| compound | space group | case | observed | functional | remark | result |
|---|---|---|---|---|---|---|
| monoclinic Zr2TaS5Te | No. 8 | -0.5% biaxial strain parallel to (001) | - | HSE06+D3(BJ) | - | volume 21.3 Å^3/atom |
| orthorhombic BaYGe2 | No. 63 | - | - | HSE06 | doubtful: it includes the strain energy of another functional's geometry | formation energy from the elements -0.74 eV atom⁻¹ |
| trigonal IrCo5Ni4 | No. 156 | 7.5 GPa | - | PBEsol | - | lattice parameter a 2.497 Å; cell parameter along the c axis 19.73 Å; theoretical density 11.25 g cm⁻³; mean distance to the closest neighbouring atom 2.413 Å; min. Co–1NN distance 2.391 Å; distance from cobalt to the furthest atom in its first coordination sphere 2.545 Å |
| BaVS3 | Pm-3m | - | - | rev-vdW-DF2 | - | theoretical E_g 0.00 eV |
| monoclinic GaAl5P4As2 | No. 8 | (001) in-plane biaxial strain of +2%, no out-of-plane cell relaxation | - | r2SCAN+rVV10 | - | theoretical E_g 1.79 eV |
| alpha-KrF2 | No. 139 | 1 GPa | - | rev-vdW-DF2 | - | volume 17.4 Å^3/atom |
| tetragonal Ta2MnPt9 | No. 123 | - | - | r²SCAN | - | transverse elastic wave velocity in the polycrystal 2.425 km/s; Debye temperature from elastic wave velocities 323.8 K |
| trigonal Mo3S2Se4 | No. 156 | - | - | rev-vdW-DF2 | - | formation energy from the elements -0.78 eV atom⁻¹ |
| hexagonal HfZr5O6 | No. 189 | - | - | PBEsol | - | G_H 127.1 GPa; modulus of elasticity (Hill average) 318.6 GPa; second-order elastic constant C11 364.3 GPa; second-order elastic constant C12 110.9 GPa; second-order elastic constant C13 153.9 GPa; second-order elastic constant C33 380.9 GPa |
| tetragonal UAu2Si2 | No. 139 | - | - | MACE-MPA-0 (machine-learned potential) | - | volume 18.6 Å^3/atom |
| rhombohedral Pb7S5Se2 | No. 166 | 2 GPa | - | r²SCAN | - | lattice parameter a 4.219 Å; cell parameter along the c axis 72.33 Å; theoretical density 7.903 g cm⁻³; mean distance to the closest neighbouring atom 2.977 Å; min. S–1NN distance 2.959 Å; distance from sulfur to the furthest atom in its first coordination sphere 2.964 Å |
| tetragonal MgLi2SiTe4 | No. 121 | - | - | TASK | - | directionally averaged hole effective mass (harmonic mean) 1.060 m0 |
| trigonal NiAgPd2In2 | No. 156 | -1% biaxial strain parallel to (11-20) | - | r²SCAN | - | volume 16.0 Å^3/atom |
| monoclinic BaPbSc4O8 | No. 6 | - | - | PBEsol | - | theoretical minimum direct band gap 3.984 eV |
| Mg2Hg6S5Se3 | P3m1 | +1.2% biaxial strain in the (11-20) plane | - | BEEF-vdW | - | volume 28.4 Å^3/atom |
| trigonal Co2Ni7 | No. 162 | - | - | LDA+SOC | - | theoretical E_g 0.00 eV |
| Ca2GeO4 | Ama2 | on the lattice of Sr2GeO4 | - | PBEsol | doubtful | directionally averaged hole effective mass (harmonic mean) 1.139 m0 |
| Y2V2O7 | Fd-3m | at 1.5 GPa | - | PBEsol | - | total magnetic moment per atom 0.18 μB/atom |
| tetragonal GeSc2Te4 | No. 119 | - | - | MACE-MPA-0 (machine-learned potential) | - | formation energy from the elements -0.83 eV atom⁻¹ |
| monoclinic Y4Co4Ga | No. 12 | - | a = 10.233, b = 4.115, c = 8.811 Å (single-crystal and powder diffraction, on the paper's own axes) | r²SCAN | - | lattice parameter a 10.10 Å; cell parameter along the b axis 4.080 Å; cell parameter along the c axis 8.839 Å; theoretical density 6.441 g cm⁻³; mean distance to the closest neighbouring atom 2.533 Å; lattice parameter β (conventional cell) 110.6 deg |
| rhombohedral SrVF6 | No. 166 | fixed BaVF6 cell | - | r²SCAN | - | max. atomic spin moment m_s 0.968 μ_B |
| triclinic C7H9NO6S | No. 2 | - | - | r2SCAN+D4 | - | theoretical E_g 3.57 eV |
| Sr2CrO3H | Immm | - | - | HSE06 | not the ground state; doubtful | theoretical E_g 1.93 eV |
| ScGaF6 | R-3 | - | - | r²SCAN | doubtful: two programs disagree under PBEsol | mean distance to the closest neighbouring atom 1.911 Å; lattice parameter a 5.192 Å |